DFT results

Compound  Symmetry  Method  Theoretical band gap [eV]  experiment
orthorhombic W2TaC2N  No. 38  r2SCAN  0.0  -
MnCd2In4Pb2  Immm  r2SCAN  0.0  -
tetragonal Ga2Te  No. 92  r²SCANh  0.6  -
tetragonal BeSiN2  No. 115  HSE06  4.7  -
cubic BaKSb  No. 216  HSE06  1.8  -
cubic SnPdMg  No. 216  PBEsol  0.0  -
monoclinic AlBe2LiGe4S8Cl8  No. 5  HSE06  3.7  -
monoclinic AlCsTe2  No. 15  r²SCAN+rVV10  2.5  -
orthorhombic Bi2Sn2Pt2Ir3Hf4ScTe  No. 44  HSE06  0.5  -
orthorhombic SnBi2S4  No. 62  HSE06  1.4  SnBi2S4 (hexagonal): band gap 0.54 eV
columbite-type Nb2MgO6  -  HSE06  5.2  optical gap 4.2 eV (single crystal, 15 K, optical absorption edge)
rhombohedral Ti5Sc3C8  No. 166  r2SCAN  0.0  -
orthorhombic CdBiO2Cl  No. 62  HSE06+D3  3.7  -
trigonal WAsS2  No. 143  DD-r²SCANH with spin-orbit coupling  1.3  -
orthorhombic Mo3W2Mg3N10  No. 63  HSE06  0.0  -
BaCaV2O7  Pnma  HSE06  4.8  -
orthorhombic MoInMgF6  No. 74  r²SCAN+U  3.0  -
monoclinic Ag2LiSbSeS3  No. 7  HSE06  1.7  -
Ba2AuAs  R-3m  HSE06  1.1  -
rhombohedral Ta2ZnO6  No. 146  r²SCANh  4.8  Ta2ZnO6 (Pbcn): band gap 4.36 eV
K2Ag2US4  C2/m  HSE06  2.3  -
MgSi2P2Cl2  R-3m  r²SCAN+rVV10  1.6  -
rhombohedral AlScCO  No. 166  HSE06  1.2  -
monoclinic Cd9Cs8Te15  No. 8  r²SCAN+rVV10  0.5  -